Simulation summary

TaNbO5 in C2/m, at 4 GPa by r2SCAN meta-GGA -> volume 13.6 Å³/atom
MgB2H8 in P42nm, +1% biaxial strain in the (100) plane by DFT (PBEsol) -> volume 8.5 Å³/atom
ZrS2 in P-3m1 by DFT-LDA -> volume 21.1 Å³/atom
BiSb3Se2Te4 in R3m, #160, (0001) biaxial strain, ε = +1% by PET-MAD-S 1.6+D3(BJ) (machine-learned potential) -> volume 31.6 Å³/atom
orthorhombic LaTiO3 by DFT (PBEsol) -> volume 12.0 Å³/atom [experimental value: volume = 12.52 Å³/atom (diffraction)]
BiMnO3 in R3, #146 by MACE-MPA-0 (machine-learned potential) (remark: not the ground state; doubtful) -> volume 12.8 Å³/atom
W3MoS2Te6 in Pm, -3.6% uniaxial strain along [100] by rev-vdW-DF2 -> volume 24.1 Å³/atom
SiO2 in P6522, #179 by non-SCC DFTB (tight binding) -> volume 17.2 Å³/atom [experimental value: SiO2 (P3121): volume = 12.56 Å³/atom (diffraction)]
In7AlN8 in Pm, #6, (001) biaxial strain, ε = +1% by DFT (PBE) -> volume 15.5 Å³/atom
CaCo2Zn9 in P6/mmm, #191, (0001) biaxial strain, ε = -2.4% by DFT (PBEsol) -> volume 14.5 Å³/atom
ZrTi3O8 in P1, #1, (001) biaxial strain, ε = +1% by GFN1-xTB (tight binding) (remark: doubtful: it relaxed to a cell whose proportions differ from the given one's by over 8%) -> volume 11.5 Å³/atom
Sr2CrVO6 in Fm-3m, #225 by DFT (PBE) -> volume 11.5 Å³/atom
W2MoTaSe8 in P3m1, at 4 GPa by PBE+D3(BJ) -> volume 18.9 Å³/atom
Co6HfSiGe5 in P6mm, #183 by SCAN -> volume 12.5 Å³/atom
GeSb2Se2Te2 in I-4m2, #119 by PET-OMAD-S (machine-learned potential) -> volume 28.5 Å³/atom
BeGa2O4 in P21/m, +2.4% biaxial strain in the (001) plane by DFT (PBE) -> volume 11.9 Å³/atom
In2Ga3Al3N8 in Pm, Pm order with 53% unlike pairs by PET-OMat-S (machine-learned potential) -> volume 12.3 Å³/atom
Pb2CGe in P3m1 by PET-MAD-S 1.6 (machine-learned potential) -> volume 25.3 Å³/atom
AlGaP2 in P-4m2, #115, uniaxially strained by -1.5% along [110] by DFT (PBEsol) -> volume 20.2 Å³/atom
HfSnGe4Si2O16 in Cm, #8, (100) biaxial strain, ε = -3% by DFT (PBEsol) -> volume 9.4 Å³/atom
VP2O7 in P21, #4, (100) biaxial strain, ε = +2.4% by SevenNet-0 (machine-learned potential) -> volume 13.7 Å³/atom [experimental value: unstrained VP2O7 (P21): volume = 12.38 Å³/atom (diffraction)]
Bi2Sb2Se3Te3 in Cm, #8, 4.5 GPa by MACE-MPA-0+D3(BJ) (machine-learned potential) -> volume 27.5 Å³/atom
ZnBi2TiO6 in Amm2, #38 by SevenNet-0 (machine-learned potential) -> volume 15.2 Å³/atom
Sn2Si3Ge5 in I-4m2, #119 by DFT (PBEsol) -> volume 23.9 Å³/atom